Calculated properties

crystal; symmetry; system; method; result; expt.
Rh4Cu3Ag2; Imm2; -; DFT (PBEsol); "a-axis lattice constant 3.820 Å; length of lattice vector b 8.044 Å; cell length c 7.944 Å; density ρ 11.13 g/cm³; mean nearest-neighbour distance 2.591 Å"; -
Pd7PbP2; I4/mmm; +2.4% biaxial strain in the (001) plane; DFT (r2SCAN); "a-axis lattice constant 4.096 Å; cell length c 19.49 Å; density ρ 10.30 g/cm³; mean nearest-neighbour distance 2.534 Å; distance from lead to the closest atom in its first coordination shell 2.896 Å; d_max from Pb to its first coordination shell 2.943 Å"; -
TiSn3S4Te4; C2; +0.75% (100) biaxial strain; DFT (r2SCAN); "a-axis lattice constant 12.87 Å; length of lattice vector b 7.858 Å; cell length c 7.781 Å; density ρ 5.122 g/cm³; mean nearest-neighbour distance 2.633 Å; distance from sulfur to the closest atom in its first coordination shell 2.415 Å"; -
HfSn2; Cmcm; -; DFT (r2SCAN); "a-axis lattice constant 4.127 Å; length of lattice vector b 15.67 Å; cell length c 4.202 Å; density ρ 10.16 g/cm³; mean nearest-neighbour distance 2.969 Å; distance from hafnium to the closest atom in its first coordination shell 3.001 Å"; -
Na2UO4; I4/mmm; -; DFT (r2SCAN); "a-axis lattice constant 4.335 Å; cell length c 11.65 Å; density ρ 5.277 g/cm³; mean nearest-neighbour distance 2.074 Å"; Na2UO4 (orthorhombic, Fmmm): density = 5.51 g/cm³
C8H7BrO2; P-1; +2% (001) biaxial strain; r²SCAN+D3(BJ); "a-axis lattice constant 7.218 Å; length of lattice vector b 7.807 Å; cell length c 7.649 Å; density ρ 1.864 g/cm³; mean nearest-neighbour distance 1.186 Å; distance from carbon to the closest atom in its first coordination shell 1.081 Å"; C8H7BrO2 (P-1): a = 7.11, b = 7.747, c = 7.835 Å (single crystal, 173 K, single-crystal X-ray diffraction, on the paper's own axes)
Ti4CoNiAl5; Pm; -; DFT (r2SCAN); "a-axis lattice constant 6.798 Å; length of lattice vector b 2.969 Å; cell length c 8.359 Å; density ρ 4.383 g/cm³; mean nearest-neighbour distance 2.506 Å; β (conventional cell) 94.39 deg"; -
C8H9NSe; P-1; -; rVV10; "a-axis lattice constant 6.036 Å; length of lattice vector b 7.887 Å; cell length c 8.642 Å; density ρ 1.682 g/cm³; mean nearest-neighbour distance 1.159 Å; distance from nitrogen to the closest atom in its first coordination shell 1.041 Å"; -
LuSbO4; I4_1/amd; -; hybrid DFT (HSE06); "a-axis lattice constant 7.151 Å; cell length c 6.702 Å; density ρ 6.992 g/cm³; mean nearest-neighbour distance 1.935 Å"; -
RuAl2; I4/mmm; +1% uniaxial strain along [001]; DFT (r2SCAN); "a-axis lattice constant 3.113 Å; cell length c 8.523 Å; density ρ 6.233 g/cm³; mean nearest-neighbour distance 2.583 Å; distance from aluminum to the closest atom in its first coordination shell 2.583 Å; d_max from Al to its first coordination shell 3.113 Å"; unstrained RuAl2 (Fddd): density = 6.206 g/cm³ (X-ray)
SbSe2; C2/m; -1% (001) biaxial strain; HSE06+D3; "a-axis lattice constant 16.05 Å; length of lattice vector b 4.006 Å; cell length c 12.38 Å; density ρ 5.670 g/cm³; mean nearest-neighbour distance 2.503 Å; distance from selenium to the closest atom in its first coordination shell 2.349 Å"; -
CuIF6; R-3; -; DFT (r2SCAN); "a-axis lattice constant 5.788 Å; cell length c 14.25 Å; density ρ 3.669 g/cm³; mean nearest-neighbour distance 2.047 Å"; -